Calculated properties

At the PBE+U level, WTiO4 (Cmmm) (+2.25% uniaxial strain along [001]) shows a total density of states (TDOS) at EF of 0.590 states/eV per atom.

At the GGA-PBEsol level, MoN (P63/mmc) shows a total density of states (TDOS) at EF of 0.369 states/eV per atom.

At the GGA-PBE level, PtPd3 (P-6m2) (at 2 GPa) (remark: doubtful) shows a total density of states (TDOS) at EF of 2.145 states/eV per atom.

At the r²SCAN level, AgCuAl2 (P2/m) (+2.4% biaxial strain in the (001) plane, other dimensions held) shows a total density of states (TDOS) at EF of 0.288 states/eV per atom, an avg. Fermi velocity vF of 9.278 10⁵ m/s, a strain-induced change in total energy of 12.52 meV/atom and a mean in-plane stress σ∥ (positive = tensile) of 5.220 GPa.

At the GGA-PBEsol level, Mn3InN (Pm-3m) (remark: doubtful) shows a total density of states (TDOS) at EF of 0.858 states/eV per atom.

At the r²SCAN level, Ba2HfNbO6 (P4/mmm) shows a total density of states (TDOS) at EF of 0.259 states/eV per atom.

At the GGA-PBEsol level, Ba2HgFeS4 (P4/mmm) (-0.5% biaxial strain in the (110) plane) shows a total density of states (TDOS) at EF of 0.307 states/eV per atom, a degree of spin polarisation around EF of -74.74 %, a maximum site-projected spin moment of 2.711 Bohr magnetons, a strain-induced change in total energy of 0.342 meV/atom and a mean in-plane stress σ∥ (positive = tensile) of -0.378 GPa.

At the r²SCAN level, PtTe2 (P-3m1) shows a total density of states (TDOS) at EF of 0.415 states/eV per atom and an avg. Fermi velocity vF of 5.572 10⁵ m/s.

At the GGA-PBEsol level, hexagonal Ag2O (P-3m1) (-2% uniaxial strain along [11-20]) shows a total density of states (TDOS) at EF of 0.696 states/eV per atom, an avg. Fermi velocity vF of 3.581 10⁵ m/s, a strain-induced change in total energy of 1.307 meV/atom and a σ (uniaxial, tension positive) of -1.302 GPa.

At the DFT-LDA level, Fe3NiO (Pm-3m) (on the lattice of Fe3NiN) shows a total density of states (TDOS) at EF of 1.223 states/eV per atom, a degree of spin polarisation around EF of -42.00 % and a maximum site-projected spin moment of 1.873 Bohr magnetons.

At the DFT-LDA level, α-Sn shows a total density of states (TDOS) at EF of 0.053 states/eV per atom.

At the r2SCAN+rVV10 level, Ti2Se2STe (P3m1) (at 8 GPa) shows a total density of states (TDOS) at EF of 0.602 states/eV per atom.

According to GGA-PBEsol, CuZnH3 (Pm-3m) (at 6 GPa) has a total density of states (TDOS) at EF of 0.223 states/eV per atom.

At the r2SCAN+rVV10 level, ReWS2Se2 (P-6m2) shows a total density of states (TDOS) at EF of 0.424 states/eV per atom.

Experimentally, Co (cubic close-packed (fcc), nanocrystalline, Fm-3m) has an ordered moment of 1.8 μB (film, 21.6 nm, for Co, 300 K, SQUID magnetometry). At the TPSS level, Co (Fm-3m) (spins ferromagnetic) shows a total density of states (TDOS) at EF of 1.099 states/eV per atom, an avg. Fermi velocity vF of 3.849 10⁵ m/s, a degree of spin polarisation around EF of -75.56 % and a maximum site-projected spin moment of 1.805 Bohr magnetons.

At the r²SCAN level, Ti4In2CO (P-3m1) shows a total density of states (TDOS) at EF of 0.539 states/eV per atom.